DFT results

[r2SCAN+rVV10] trigonal Ag1 Nb2 Se4 (#156): bulk modulus = 57 GPa
[r2SCAN] monoclinic La1 Mo5 O8 (#14) (remark: the magnetic order is undecided): maximum on-site magnetic moment = 0.42 Bohr magnetons, saturation magnetisation μ_0M_s = 0.00 T, min(E_non-FM) − EFM = -1 meV per magnetic atom
[HSE06] PbSb2O6-type CaSb2O6 (#162): volume = 13.4 Å^3/atom; vs experiment: volume 13.27 Å³/atom (294 K, diffraction)
[r2SCAN] tetragonal Be1 Hg3 S4 (#121): fraction of the positive contribution to thermal expansion canceled by modes with negative Grüneisen parameters at 300 K (r2SCAN) = 20 %, direction-averaged CLTE at 300 K (full QHA with r2SCAN) = 6.8 10⁻⁶/K, mean linear CTE mismatch with 17 × 10⁻⁶/K at 300 K (r2SCAN) = 10.43 10⁻⁶/K
[AMSET without the carriers' screening of phonons (r2SCAN's bands fitted to HSE06's, with spin-orbit coupling)] CuAu-ordered GaAlAs2: n-type Seebeck coefficient S (10¹⁹ cm⁻³, 900 K, AMSET) = -379 uV/K, 1/τ_POP (electrons, pure crystal, 900 K) = 43.8 per ps, Fröhlich scattering fraction for electrons in the impurity-free crystal at 900 K = 85 %, n-type electrical conductivity from AMSET at a carrier density of 10¹⁹ cm⁻³ and T = 900 K = 159 S/cm
[G₀W₀@r2SCAN (with r2SCAN's spin-orbit coupling added)] tetragonal Nb1 O5 P1 (#85): calculated lowest direct G₀W₀ quasiparticle gap including SOC = 5.96 eV, lowest direct bandgap relative to the fundamental bandgap (one-shot GW with spin-orbit interaction) = 0.26 eV
[r2SCAN+rVV10] orthorhombic Gd1 Ni1 Si3 (#65): total magnetic moment per atom = 0.00 Bohr magnetons per atom
[Boltzmann equation in PET-MAD, on a structure that the potential relaxed and DFT didn't] tetragonal Ag1 Ga1 S2 (#122), temperature: 300: direction-averaged lattice thermal conductivity at 300 K from the phonon BTE with a machine-learning interatomic potential = 0.91 W/m·K, largest eigenvalue of the κl tensor at 300 K (MLIP + BTE) = 0.96 W/m·K, MLIP-BTE phonon thermal conductivity at 300 K, minimised over all directions = 0.82 W/m·K, max/min LTC anisotropy at 300 K (MLIP-BTE) = 1.17, isotopically pure mean κL at 300 K (MLIP, BTE) = 0.92 W/m·K, MLIP-predicted mean relative line width of the phonon modes at 300 K from the Peierls-Boltzmann equation = 4.06 %; vs experiment: thermal conductivity 1.4 W/(m K) (chalcopyrite)
[r2SCAN] triclinic Cd1 Ge1 P1 Sb1 Sn1(110) (#1) (remark: perhaps lowered by a distortion): γ_surf = 0.47 J/m^2
[r2SCAN] cubic Fe2 N1 Nb4 (#227): mass per unit volume = 8.28 g/cc, ΔE vs. competing phases = -4 meV atom⁻¹, E_coh per atom = 6.15 eV atom⁻¹, N(EF) = 0.64 per eV per atom
[r2SCAN] orthorhombic B1 La6 N3 O6 (#36): modulus of elasticity in shear = 57 GPa, Young's modulus of elasticity = 150 GPa
[r2SCAN] tetragonal Ni1 Sn3 Sr1 (#107): total magnetic moment per atom = 0.00 Bohr magnetons per atom